Simulation summary

[DFT (PBEsol)] monoclinic Sc2MgGeO6 (space group P2_1/c, No. 14): V/N = 10.0 Å³ per atom
[DFT (PBEsol)] orthorhombic NiPdSi2 (space group Pmn2_1, No. 31): V/N = 13.3 Å³ per atom
[DFT (PBE)] LiNbO3-type ZnGeO3 (space group R3c): V/N = 10.1 Å³ per atom
[SevenNet-0 (machine-learned potential)] ScInGa2O6 (space group P-3m1): V/N = 11.7 Å³ per atom
[PET-OMAD-S (machine-learned potential)] hexagonal Ge3Si (space group P6_3mc, No. 186): V/N = 22.0 Å³ per atom
[PET-MAD-S 1.6 (machine-learned potential)] MgZn3O4 (space group P-43m): V/N = 11.8 Å³ per atom
[PBE+D3(BJ)] monoclinic W2SeS3 (space group Cm, No. 8): V/N = 18.0 Å³ per atom
[r2SCAN meta-GGA] Ti3Ag (space group Pm-3m): V/N = 17.0 Å³ per atom; vs experiment: Ti3Ag (P4/mmm): volume 17.31 Å³/atom (diffraction)
[r²SCAN+D4] cubic magnesium oxide (space group Fm-3m, No. 225): V/N = 9.2 Å³ per atom; vs experiment: volume 9.44 Å³/atom (diffraction)
[revPBE+D3(BJ)] In4Sb3P (space group P-43m): V/N = 32.4 Å³ per atom
[PET-OMat-S (machine-learned potential)] Al3InP4 (space group P-43m): V/N = 22.1 Å³ per atom
[PET-MAD-S 1.6 (machine-learned potential)] hexagonal MoTiN2 (space group P-6m2, No. 187): V/N = 9.6 Å³ per atom